Q: What does r²SCAN+rVV10 give for NaBi3S5 in C2/c?
A: The calculated minimum direct energy gap is 1.53 eV.

Task: estimate the HSEsol result for LiCaBr3Cl2 in Ima2.
Answer: calculated minimum direct energy gap 2.77 eV, calculated band gap including spin-orbit coupling 2.73 eV, crystal density 3.02 g cm⁻³ and energy relative to the most stable decomposition products 57 meV per atom

Task: estimate the HSE06 hybrid DFT result for BeTe in P63mc.
Answer: calculated minimum direct energy gap 3.69 eV
Measurements on BeTe (zinc blende, F-43m) find a smallest direct gap of 4.1 eV (300 K, optical reflection).

Q: What does HSE06 hybrid DFT give for HgZn2Se3 in Imm2?
A: The calculated minimum direct energy gap is 1.31 eV and the calculated band gap including spin-orbit coupling is 1.20 eV.

Q: What does HSE06+D3 give for AgAlP2S6 in Pbca?
A: The calculated minimum direct energy gap is 3.50 eV, the crystal density is 2.99 g cm⁻³ and the energy relative to the most stable decomposition products is 38 meV per atom.

Q: What does HSEsol give for Sb4BO6(BO3) in P21?
A: The calculated minimum direct energy gap is 4.88 eV, the calculated band gap including spin-orbit coupling is 4.59 eV, the crystal density is 3.60 g cm⁻³ and the energy relative to the most stable decomposition products is 45 meV per atom.

Q: What does HSE06 hybrid DFT give for Ag2ZnSiTe4 in I-4?
A: The calculated minimum direct energy gap is 1.56 eV, the crystal density is 5.65 g cm⁻³ and the energy relative to the most stable decomposition products is -17 meV per atom.

Q: What does HSE06 hybrid DFT give for Mg4BeSe5 in I-4?
A: The calculated minimum direct energy gap is 3.79 eV.

Q: What does HSE06 hybrid DFT give for NbSbO4 in Pna21?
A: The calculated minimum direct energy gap is 3.88 eV, the calculated band gap including spin-orbit coupling is 3.69 eV, the crystal density is 5.62 g cm⁻³ and the energy relative to the most stable decomposition products is -15 meV per atom.
Experiment gives it a band gap of 3.1 eV (powder), a band gap of 3.1 eV (powder, diffuse reflectance) and a density of 5.68 g/cm³ (stibiocolumbite, calculated from unit cell, X-ray).

Task: estimate the HSE06 hybrid DFT result for RbCu3Se2 in C2/m.
Answer: calculated minimum direct energy gap 1.05 eV

Task: estimate the HSE06 hybrid DFT result for InGeSe in R-3m.
Answer: calculated minimum direct energy gap 0.75 eV

Task: estimate the r2SCAN meta-GGA result for Al2TiO5 in P-1.
Answer: calculated minimum direct energy gap 3.97 eV

Task: estimate the HSE06 hybrid DFT result for Ba3SnS in Pnma.
Answer: calculated minimum direct energy gap 1.10 eV

Q: What does r²SCANh give for Lu2Ge3O9 in P213?
A: The calculated minimum direct energy gap is 5.57 eV, the crystal density is 5.57 g cm⁻³ and the energy relative to the most stable decomposition products is 74 meV per atom.

Task: estimate the HSE06 hybrid DFT result for Cs2Zn3Se4 in Ibam.
Answer: calculated minimum direct energy gap 3.28 eV

Q: What does r2SCAN meta-GGA give for Cs3CuSiTe4 in P21/c?
A: The calculated minimum direct energy gap is 0.38 eV and the calculated band gap including spin-orbit coupling is 0.33 eV.

Task: estimate the HSE06 hybrid DFT result for AuAlTe2 in I-42d.
Answer: calculated minimum direct energy gap 1.13 eV and calculated band gap including spin-orbit coupling 0.95 eV

Q: What does HSE06 hybrid DFT give for SnGeSi4 in R-3m?
A: The calculated minimum direct energy gap is 0.70 eV.

Q: What does HSE06 hybrid DFT give for CsLuW2O8 in P-3m1?
A: The calculated minimum direct energy gap is 6.34 eV and the calculated band gap including spin-orbit coupling is 6.17 eV.

Task: estimate the r2SCAN meta-GGA result for VIrGe in F-43m.
Answer: calculated minimum direct energy gap 1.35 eV

Q: What does HSE06 hybrid DFT give for Pa3Ir3Sb4 in I-43d?
A: The calculated minimum direct energy gap is 1.20 eV and the calculated band gap including spin-orbit coupling is 0.91 eV.

Task: estimate the HSE06 hybrid DFT result for Mg2Hf(CN2)N2 in P-3m1.
Answer: calculated minimum direct energy gap 3.67 eV

Task: estimate the HSE06 hybrid DFT result for Ra2AuAs in Fm-3m.
Answer: calculated minimum direct energy gap 1.20 eV

Q: What does HSE06 hybrid DFT give for CuGeSiBAs4 in I-4?
A: The calculated minimum direct energy gap is 0.55 eV.